Computed values

GGA-PBEsol gives WO3 (Pm-3m, cubic) ([001] axis strained uniaxially by +0.8%) an elastic strain energy of 1.595 meV atom⁻¹ and a uniaxial stress σ (positive in tension) of 4.966 GPa.
GGA-PBEsol predicts that cubic BaFeO3 (Pm-3m, cubic) has a magnetic moment of 0.7 Bohr magnetons per atom. In the lab, it shows a saturation moment per atom of 0.7 μB (cubic perovskite, powder, in a saturating field, magnetisation).
GGA-PBE gives TaNbO5 (Cm, monoclinic) a cell volume per atom of 18 A^3/atom.
GLLB-SC gives TiSiC2 (P3m1, trigonal) (P = 12 GPa) an electron band mass of 1.00 m0.